Simulation summary

PBEsol+DMFT predicts that Mn2Co4SiGe (P4/mmm, No. 123) (1 + 1 superlattice) has a largest screened d-shell local moment in the paramagnetic phase of 3.370 μB and a maximum instantaneous local moment of a d shell of 3.553 μB. DFT-HSE06 gives KAlSb (C2/m) an average volume per atom of 33.1 Å³ per atom. WC predicts that Ti6GeSb (C2/m, No. 12) (2 + 2 superlattice) has a DOS near EF (about ±0.4 eV) of 1.024 states/eV per atom. DFT-PBEsol gives MnCo2Sn (P4/mmm, No. 123) a total magnetic moment per atom of 1.25 μB per atom. As measured, MnCo2Sn (Fm-3m) has a saturation moment per atom of 1.27 μB (saturation magnetisation). rev-vdW-DF2 predicts that TaN (P63/mmc, No. 194) has a calculated Eg of 0.00 eV. Experiment gives TaN (ε, hexagonal, P-62m) a band gap of 0 eV (a metal, no gap). DFT-PBEsol gives SrMg2SnGe (I4mm, No. 107) (3 + 3 superlattice) a DOS near EF (about ±0.4 eV) of 0.364 states/eV per atom. MACE-MPA-0 (machine-learned potential) gives GdZn2Ge2 (I4/mmm, No. 139) an E_f of -0.37 eV/atom. r²SCAN+D3(BJ) gives SiGeS4 (P21, No. 4) a reciprocal of the direction-averaged inverse hole effective mass of 1.559 m_e. DFT-r2SCAN gives Ce2NiZn3 (Pmm2) a DOS near EF (about ±0.4 eV) of 1.217 states/eV per atom, a spin polarization P close to the Fermi level of 46.43 % and a max. atomic spin moment ms of 0.728 μB. DFT (LDA) predicts that NbSe2H (R3m, No. 160) has an average volume per atom of 15.8 Å³ per atom. DFT-PBEsol gives BaSrSe4Te2 (P-4, No. 81) (1 + 1 superlattice) an average volume per atom of 27.0 Å³ per atom. HISS predicts that Ti2Rh (C2/m, No. 12) has a DOS near EF (about ±0.4 eV) of 0.579 states/eV per atom.